When monoclinic BaLaAu₂Sn₂ intermetallic (No. 12) is calculated with SevenNet-l3i5 (machine-learned potential) (remark: doubtful: it relaxed to a cell whose proportions differ from the given one's by over 8%), the mean atomic volume is 30 Å³ per atom.

When tetragonal NbWRhAl intermetallic (No. 99) is calculated with PBEsol, the formation energy from the elements is -0.3 eV/atom.

We ran PBEsol+D3 on trigonal lutetium aluminum silicide LuAl₂Si₂ (No. 164) (under biaxial strain of +0.8% in the (0001) plane) and found that its mean atomic volume is 19 Å³ per atom.

When orthorhombic magnesium cadmium zinc telluride MgCdZn₄Te₆ (No. 25) is calculated with PBEsol, the m_h* (harmonic average over directions) is 0.222 m_e, the Voigt–Reuss–Hill shear modulus is 19.01 GPa, the Hill-averaged Young's modulus is 50.11 GPa, the Poisson's ratio ν_H in the Hill approximation is 0.318 and the polycrystalline P-wave velocity is 3.630 km/s.

When Sc3In2Al2N7 (R-3m) is calculated with TASK, the computed min. direct gap is 2.046 eV.

We ran HSE06 on Sn2Si3C4Ge (R3m) (at 6 GPa) and found that its computed band gap E_g is 0.0 eV.

When tetragonal Pd₇Pb intermetallic (No. 139) is calculated with HSE06, the computed band gap E_g is 0.0 eV.

We ran PET-OMat-S (machine-learned potential) on hexagonal Nb₂NiAl₃ intermetallic (No. 194) and found that its lowest Γ-point phonon frequency excluding acoustic modes (imaginary reported as negative) is 130.6 cm^-1.

When cubic SrPbFeBiO₆ (No. 216) (lattice parameters set to SrPbFeNbO₆ values) is calculated with PBEsol+U, the largest local spin magnetic moment μ_spin is 4.369 μB.

When orthorhombic IrSiGe (No. 31) is calculated with SCAN (remark: doubtful: it includes the strain energy of another functional's geometry), the formation energy from the elements is -0.4 eV/atom.

We ran PBEsol on monoclinic magnesium hafnium zirconium nitride Mg₃Hf₅ZrN₃ (No. 8) and found that its mean atomic volume is 17 Å³ per atom.

When tetragonal scandium zirconium tantalum oxide ScZrTaO₆ (No. 102) (under biaxial strain of -1.2% in the (001) plane) is calculated with B1WC, the computed min. direct gap is 4.904 eV.

We ran HSE12+SOC on monoclinic WTiSiGe₃ (No. 5) and found that its computed band gap E_g is 0.0 eV.

We ran r2SCAN on orthorhombic Rb₄AlGa₃Si₂Ge₂ (No. 44) (under uniaxial strain of +2.4% in the [001] direction) and found that its mean atomic volume is 30 Å³ per atom.

We ran PET-OMAD-S (machine-learned potential) on orthorhombic titanium selenide TiSe₂ (No. 60) (under biaxial strain of -1.6% in the (001) plane) and found that its strain energy per atom is 4.335 meV/atom and its average in-plane stress (tensile positive) is -2.151 GPa.

We ran PET-OMAD-S+D3(BJ) (machine-learned potential) on trigonal Sr₂SCl₂ (No. 164) and found that its lowest Γ-point phonon frequency excluding acoustic modes (imaginary reported as negative) is 86.92 cm^-1.

Measurements on MgZn2O3 (alloy, P63mc) find a band gap of 3.99 eV (film, optical transmission). We ran rSCAN on tetragonal magnesium zinc oxide MgZn₂O₃ (No. 119) (pressurized to 15 GPa) and found that its computed min. direct gap is 2.198 eV.

We ran PET-OMat-S (machine-learned potential) on tetragonal NaAgHgSiTe₄ (No. 82) and found that its formation energy from the elements is -0.3 eV/atom.

When monoclinic YBi₃O₂S₄ (No. 8) is calculated with LDA (remark: doubtful: it includes the strain energy of another functional's geometry), the formation energy from the elements is -1.3 eV/atom.

Measurements on LuF3 (Pnma) find a static permittivity of 9.629 (along b, 295 K, polarized infrared reflectance). We ran r2SCAN on cubic lutetium fluoride LuF₃ (No. 221) (Pm-3m starting model) and found that its static dielectric constant ε_0 is 6.

When trigonal manganese nickel palladium oxide MnNiPdO₆ (No. 149) is calculated with HSE06, the computed band gap E_g is 2.4 eV.

We ran LDA on CaSn2Sb (P4/mmm) (-4.5% biaxial strain in the (001) plane) and found that its near-Fermi-level density of states (DOS, window half-width ≈ 0.2 eV) is 0.473 states/eV per atom and its average in-plane stress (tensile positive) is -3.908 GPa.

We ran LDA on tetragonal CaAu₄ZnIn intermetallic (No. 119) and found that its near-Fermi-level density of states (DOS, window half-width ≈ 0.2 eV) is 0.361 states/eV per atom.

When kesterite Ag₂ZnSnS₄ (pressurized to 8 GPa) is calculated with PBEsol, the computed band gap E_g is 0.5 eV.

We ran PBEsol+DMFT on B2 VRu (Pm-3m) and found that its maximum long-time d-shell magnetic moment in the paramagnetic phase is 0.433 μB, its maximum instantaneous local moment of a d shell is 1.888 μB and its quasiparticle mass renormalization is 1.373.

When orthorhombic hafnium tantalum nickel silicide HfTaNi₄Si₄ (No. 65) (pressurized to 10 GPa) is calculated with HSE06, the lowest Γ-point phonon frequency excluding acoustic modes (imaginary reported as negative) is 109.4 cm^-1.

We ran PET-OMat-S (machine-learned potential) on TaIrPtNi (I-4m2) and found that its lowest Γ-point phonon frequency excluding acoustic modes (imaginary reported as negative) is 107.4 cm^-1.

Experiment gives ZnV2O6 (C2/m) a band gap of 2.09 eV (powder, diffuse reflectance). When monoclinic zinc vanadium oxide ZnV₂O₆ (No. 5) is calculated with B3LYP (remark: doubtful: a label or description may not fit the structure that was computed), the computed band gap E_g is 4.4 eV.

We ran PBEsol on hexagonal hafnium gallium tin nitride Hf₄GaSnN₂ (No. 187) and found that its ρ(300 K) is 22 μΩ·cm.

We ran SevenNet-0 (machine-learned potential) on monoclinic Sr₄SnGeO₈ (No. 12) and found that its lowest Γ-point phonon frequency excluding acoustic modes (imaginary reported as negative) is 41.83 cm^-1.

Experimentally, Mg2FeH6 (Fm-3m) has a highest zone-centre phonon of 1873 cm⁻¹ (Raman and inelastic neutron scattering). We ran PBEsol on cubic magnesium iron hydride Mg₂FeH₆ (No. 225) (remark: without LO-TO splitting) and found that its highest Γ-point phonon frequency is 1924 cm^-1.

When monoclinic In₂Br₄ICl (No. 8) is calculated with r2SCAN+rVV10, the formation energy from the elements is -1.2 eV/atom.